As2CuGa3Se2 [P-4m2, no. 115] was studied in MACE-MPA-0 (machine-learned potential), where its volume equals 23.3 Å^3/atom. Within HSE06, GePtSn2Sr [I4mm, no. 107] is found to have a c33 of 125.0 GPa, a c44 of 35.99 GPa, a Poisson's ratio (Hill) of 0.294, a polycrystalline P-wave velocity of 3.882 km s⁻¹, a transverse wave speed cT in a polycrystalline solid of 2.095 km s⁻¹ and a θD^el of 241.2 K. Within PBEsol, CdHg2MgS4 [R3m, no. 160] (remark: doubtful: the gap is so narrow that the bands may be inverted) is found to have an orientationally averaged effective hole mass (harmonic average) of 0.132 mₑ. CdRu4Y6Zn [P4/mmm, no. 123] (-1.5% uniaxial strain parallel to [001]) was studied in r²SCAN, where its near-Fermi-level density of states (DOS, window half-width ≈ 0.4 eV) equals 0.602 states/eV per atom and its uniaxial stress (tension positive) equals -1.108 GPa. Au4LiMnZn2 [P4/mmm, no. 123] (in the MnFeAu4Zn2 lattice) was studied in PBEsol+DMFT, where its largest long-lived d-shell local moment in the paramagnetic state equals 3.750 Bohr magnetons and its maximum instantaneous local moment of a d shell equals 3.844 Bohr magnetons. Within r²SCAN, BaCaO6Ti2 [Amm2, no. 38] (ε_biax = +3% in the (010) plane) is found to have a theoretical energy gap of 2.60 eV. Within SevenNet-l3i5 (machine-learned potential), β-MgMoO4 (+4.5% uniaxial strain parallel to [100]) is found to have a volume of 14.2 Å^3/atom. Measurements on unstrained MgMoO4 (C2/m) find a volume of 13.23 Å³/atom (293 K, diffraction). Within PBEsol, Al6MnSn2 [P-62m, no. 189] is found to have a heat of formation of -0.03 eV per atom.